Calculated properties

calcium titanate (Imma, #74) by rigid-ion Morse (force field) → volume 11.3 Å³/atom; vs expt.: CaTiO3 (Pnma): volume = 11.17 Å³/atom (diffraction)
zinc blende gallium phosphide by GGA-PBE → volume 20.9 Å³/atom; vs expt.: volume = 20.24 Å³/atom (diffraction)
CoCu3 (Pm-3m, #221) by GGA-PBE → volume 11.8 Å³/atom
θ-alumina (C2/m, #12) by rigid-ion Morse (force field) → volume 8.9 Å³/atom; vs expt.: volume = 9.37 Å³/atom (diffraction)